Computed values

Compound  Space group  System  experiment  Method  Remark  Result
cubic BaSrNb2O6  Fm-3m, cubic  at 10 GPa  -  GGA-PBEsol  -  calculated band gap 0.00 eV
monoclinic SrCa3N2Br2  Pm, monoclinic  -  -  PET-OMAD-S (machine-learned potential)  -  bulk modulus B0 55 GPa
rhombohedral AcOH  R-3m, rhombohedral  -  -  RS-DDH  -  calculated Eg^dir 5.557 eV
tetragonal AgLaSn  I4/mmm, tetragonal  -  -  r2SCAN meta-GGA  -  ρ_calc 7.428 g/cm3; average distance from each atom to its closest neighbor 3.059 Å; cell length a 4.542 Å; unit-cell edge length c 15.84 Å; average distance from the Ag site to its 12 nearest neighbors 3.203 Å
tetragonal TiPtAu2  P4/mmm, tetragonal  -  -  PET-OMat-S (machine-learned potential)  without LO-TO splitting  highest-frequency Γ mode without LO–TO splitting 201 cm⁻¹
orthorhombic NbRuIrMo  Pmmm, orthorhombic  -  -  GGA-PBEsol  -  softest optical mode frequency at q = 0 (negative if unstable) 120.1 cm⁻¹
MgCd3Se2S2  Cmm2  -  -  WC  -  direction-averaged hole mass mh (harmonic mean) 0.337 m_0; highest Γ-point phonon frequency of the simulation cell 331.3 cm⁻¹
rhombohedral RbK2LaBr6  R3, rhombohedral  -  -  GGA-PBEsol  -  softest optical mode frequency at q = 0 (negative if unstable) 34.39 cm⁻¹; ε∞ (isotropic average) 2.728; directionally averaged long-wavelength refractive index 1.652; ne − no -0.002
monoclinic BaZrSi2O7  C2, monoclinic  constrained to the SrZrSi2O7 lattice  -  r2SCAN+D3(BJ)  -  calculated band gap 5.09 eV
Ga3AlPAs3  Amm2  -  -  PET-MAD-S 1.6 (machine-learned potential)  -  volume per atom 22.2 Å^3/atom
orthorhombic Al3GaC2O2  Fmm2, orthorhombic  -  -  HISS  -  volume per atom 11.2 Å^3/atom
B3 ZnO  -  uniaxial strain ∥ [110]: -2.4%  -  DFT-LDA  -  E_strain 2.403 meV atom⁻¹; uniaxial tensile stress (negative in compression) -2.775 GPa
tetragonal LaCrO4  I4_1/a, tetragonal  -  -  r2SCAN meta-GGA  -  bulk modulus B0 135 GPa
trigonal NbTi2RuN4  P3m1, trigonal  -  -  GGA-PBEsol  -  bulk modulus B0 308 GPa
tetragonal InAlBi2  I-42d, tetragonal  -  -  GGA-PBEsol  without LO-TO splitting  highest-frequency Γ mode without LO–TO splitting 280 cm⁻¹
monoclinic Si3C  C2/m, monoclinic  -  -  DFT-LDA  -  electronic DOS in a window of about ±0.2 eV centered on the Fermi energy 0.249 states/eV per atom
orthorhombic RbAuF4  Immm, orthorhombic  -  -  r2SCAN+D3(BJ)-ATM  -  ε(0) 5.3
FeB-type MnB  Pnma  -2% biaxial strain in the (100) plane  unstrained MnB (Pnma): volume 8.58 Å³/atom (diffraction)  GGA-PBEsol  -  volume per atom 7.9 Å^3/atom
tetragonal NaPtPS4  I4/mcm, tetragonal  -  -  r2SCAN meta-GGA  -  cell length a 7.318 Å; unit-cell edge length c 12.45 Å; ρ_calc 3.760 g/cm3; average distance from each atom to its closest neighbor 2.249 Å; mean bond length at the S site for 2-fold coordination 2.196 Å
Mg3BeTe4  P-43m  -  -  r2SCAN meta-GGA  -  ε(0) 7.8
trigonal GePb2Te3  P-3m1, trigonal  -  -  optB88-vdW  -  calculated band gap 0.78 eV
trigonal Cs2KCl3  P-3m1, trigonal  -  -  DFT-LDA  -  calculated Eg^dir 4.455 eV
monoclinic Li2HgSnTeSe3  Cm, monoclinic  -  -  HSE06 hybrid DFT  -  electron effective mass m* 0.16 m_0
Ti2PtAgAl2  P-6m2  -  -  PET-OMAD-S (machine-learned potential)  -  formation energy -0.55 eV atom⁻¹